hybrid DFT (HSE06) predicts that ScWN3 (space group Pnma) has a calculated direct band gap of 0.47 eV.

DD-RSH-CAM with spin-orbit coupling gives lithium thioindate (space group Cm, #8) a calculated electronic band gap of 3.32 eV. Experimentally, LiInS2 (orthorhombic wurtzite-type (beta-NaFeO2 type), Pna21) has a band gap of 3.72 eV (single crystal, 80 K, optical absorption edge).

DFT (r2SCAN) gives sodium permanganate (space group I4$_{1}$/a, #88) a cell volume per atom of 12.9 Å³/atom.

DFT (r2SCAN) gives KPbNbTcO$_{6}$ (space group P4mm, #99) a largest atom-resolved magnetic moment of 1.48 μ_B, a magnetization of 0.00 T and an energy gain of the FM state over the most stable alternative spin configuration of -338 meV per magnetic atom.

r2SCAN+U gives TiVO$_{3}$ (space group R$\bar{3}$, #148) a calculated direct band gap of 1.24 eV.

r2SCAN+U predicts that Ra$_{2}$MnSiO$_{6}$ (space group P$\bar{3}$m1, #164) has a theoretical density of 7.39 g/cm^3 and an E$_{hull}$ (compound itself excluded from the hull) of 102 meV atom⁻¹.

PBEsol+U+V (U and V by linear response) gives Cr(SO$_{4}$)F (space group I$\bar{4}$, #82) (element: Cr) a largest atomic magnetic moment from PBEsol+U+V of 2.45 μ_B.

DFT (r2SCAN) predicts that BaZn$_{2}$N$_{2}$ (space group I4$_{1}$/amd, #141) has a cell volume per atom of 18.3 Å³/atom.